Calculated properties

compound & symmetry & case & theory & remark & result & measured \\
\hline
rhombohedral AlBNAs & R3m, No. 160 & -1.5% biaxial strain in the (10-10) plane & PET-OMat-S (machine-learned potential) & - & ΔE vs. the undeformed cell 5.950 meV per atom; mean in-plane stress σ$_∥$ (positive = tensile) -5.286 GPa & - \\
fluorite-type cobalt disilicide & - & -0.75% biaxial strain in the (110) plane & PBE & - & near-Fermi-level density of states (DOS, window half-width ≈ 0.2 eV) 0.337 states/eV per atom; ⟨v$_F$⟩ 7.515 10⁵ m/s & - \\
trigonal Sn$_2$ZrBa$_3$O$_9$ & P-3m1, No. 164 & - & PBEsol & doubtful & harmonic mean of the directional hole effective masses 1.068 m_0 & - \\
monoclinic WNb$_3$C$_2$ & Cm, No. 8 & -1% uniaxial strain along [001] & PET-OMat-S (machine-learned potential) & - & ΔE vs. the undeformed cell 1.355 meV per atom; uniaxial stress (tension positive) -3.124 GPa & - \\
tetragonal Ru$_2$WNb$_2$Ta & P4mm, No. 99 & -0.75% biaxial strain in the (110) plane & r2SCAN & - & unit cell dimension a 3.191 Å; c lattice constant 9.453 Å; ρ 12.99 g cm⁻³; average nearest-neighbor distance ⟨d$_{NN}$⟩ 2.720 Å; smallest first-neighbour distance of ruthenium 2.700 Å; first-shell Ru bond distance (max.) 3.203 Å & - \\
OsFeNi6 & C2/m & -3% biaxial strain in the (001) plane & PBE & - & net spin moment 0.55 μB/atom & - \\
alpha-LiAlO2 & R-3m & - & PET-OMat-S (machine-learned potential) & - & atomic volume 8.3 Å³ per atom & LiAlO2 (P41212): volume = 10.52 Å³/atom (diffraction) \\
monoclinic PdPt$_2$CoSi$_4$ & Pm, No. 6 & - & SevenNet-0 (machine-learned potential) & - & lowest ω$_{opt}$(Γ) (< 0 if imaginary) 61.01 1/cm & - \\
orthorhombic NiFe$_2$B$_3$ & Cmcm, No. 63 & - & LDA & - & net spin moment 0.24 μB/atom & - \\
hexagonal Zn$_5$Sc & P6/mmm, No. 191 & - & PBE & - & ρ 6.331 g cm⁻³; average nearest-neighbor distance ⟨d$_{NN}$⟩ 2.644 Å; unit cell dimension a 5.184 Å; c lattice constant 4.191 Å; average Zn-site bond length (first coordination sphere) 2.581 Å & - \\
hexagonal Ni$_2$CaSi & P6$_3$/mmc, No. 194 & - & SevenNet-l3i5 (machine-learned potential) & - & formation energy -0.56 eV per atom & - \\
trigonal ZrSiCSn & P3m1, No. 156 & - & PET-MAD-S 1.6 (machine-learned potential) & - & formation energy 0.48 eV per atom & - \\
L12 InPt$_3$ & Pm-3m, No. 221 & - & RPBE+SOC & - & near-Fermi-level density of states (DOS, window half-width ≈ 0.2 eV) 0.718 states/eV per atom; ⟨v$_F$⟩ 3.399 10⁵ m/s & - \\
cubic Zn$_2$PdTi & Fm-3m, No. 225 & +2.4% uniaxial strain along [110], other dimensions held & LAK & - & near-Fermi-level density of states (DOS, window half-width ≈ 0.2 eV) 0.472 states/eV per atom; ⟨v$_F$⟩ 3.211 10⁵ m/s & - \\
trigonal MoVSeTe$_3$ & P3m1, No. 156 & - & r2SCAN & doubtful: it includes the strain energy of another functional's geometry & formation energy -0.45 eV per atom & - \\
monoclinic ReTiS$_2$Se$_2$ & Pm, No. 6 & -2% biaxial strain in the (001) plane & LDA & - & near-Fermi-level density of states (DOS, window half-width ≈ 0.4 eV) 0.450 states/eV per atom & - \\
rock-salt LaSb & Fm-3m & -2% biaxial strain in the (001) plane & PBE & without LO-TO splitting & highest optical phonon frequency at Γ 135 1/cm & - \\
18H-silicon carbide & P3m1, No. 156 & - & PBEsol & - & formation energy -0.27 eV per atom & SiC (cubic, beta, F-43m): formation enthalpy = -65.3 kJ/mol (298.15 K) \\
tetragonal RuTiCa$_2$O$_6$ & I4/m, No. 87 & - & HSE06 & - & maximum spin magnetic moment on a single atom 1.178 Bohr magnetons & - \\
rocksalt zirconium carbide & - & - & optB86b-vdW & - & formation energy -0.99 eV per atom & formation enthalpy = -197 kJ/mol (fcc metal sublattice, 298 K) \\
Ge2VSbTe5 & P3m1 & - & r2SCAN & doubtful: it includes the strain energy of another functional's geometry & formation energy -0.15 eV per atom & - \\
monoclinic Ni$_4$YLuSi$_4$ & C2/m, No. 12 & -1.5% biaxial strain in the (001) plane & PBE & - & near-Fermi-level density of states (DOS, window half-width ≈ 0.2 eV) 0.607 states/eV per atom; ΔE vs. the undeformed cell 5.698 meV per atom; mean in-plane stress σ$_∥$ (positive = tensile) -4.367 GPa & - \\
orthorhombic hafnium silicate (HfSiO$_4$) & Ima2, No. 46 & +0.5% uniaxial strain along [100] & PBE & - & atomic volume 25.5 Å³ per atom & unstrained HfSiO4 (I41/amd): volume = 10.73 Å³/atom (diffraction) \\
L12 Fe3Ga & Pm-3m & - & r2SCAN & - & B$_0$ 172 GPa & - \\
trigonal B$_6$P$_5$N & P31m, No. 157 & - & MACE-MPA-0+D3(BJ) (machine-learned potential) & - & formation energy -0.37 eV per atom & - \\
tetragonal Pb$_3$O$_2$Se & I4/mmm, No. 139 & - & MACE-MPA-0 (machine-learned potential) & - & atomic volume 22.7 Å³ per atom & - \\
TiWAl6 & C2/m & +1.5% uniaxial strain along [010] & PET-MAD-S 1.6 (machine-learned potential) & - & atomic volume 15.2 Å³ per atom & - \\
Ni2Ge3 & P-3m1 & - & r2SCAN & - & near-Fermi-level density of states (DOS, window half-width ≈ 0.2 eV) 0.529 states/eV per atom & - \\
cubic ordered VWSn$_{0.25}$Si$_{0.75}$ & P-43m, No. 215 & - & PBE & - & calculated electronic band gap 0.00 eV & - \\
HFeSe2 & Pnnm & +4.5% biaxial strain in the (100) plane, other dimensions held & LDA & - & near-Fermi-level density of states (DOS, window half-width ≈ 0.2 eV) 0.565 states/eV per atom; DOS spin polarization near E$_F$ 7.51 %; maximum spin magnetic moment on a single atom 0.787 Bohr magnetons; ΔE vs. the undeformed cell 40.17 meV per atom; mean in-plane stress σ$_∥$ (positive = tensile) 9.813 GPa & - \\
wurtzite aluminum arsenide & - & - & PBEsol & - & atomic volume 23.0 Å³ per atom & AlAs (F-43m): volume = 22.67 Å³/atom (diffraction) \\
monoclinic ordered Si$_{0.25}$Ge$_{0.75}$O$_2$ & C2, No. 5 & -2.4% biaxial strain in the (010) plane, other dimensions held & PBE & - & harmonic mean of the directional hole effective masses 2.761 m_0; ΔE vs. the undeformed cell 3.382 meV per atom; mean in-plane stress σ$_∥$ (positive = tensile) -1.250 GPa & - \\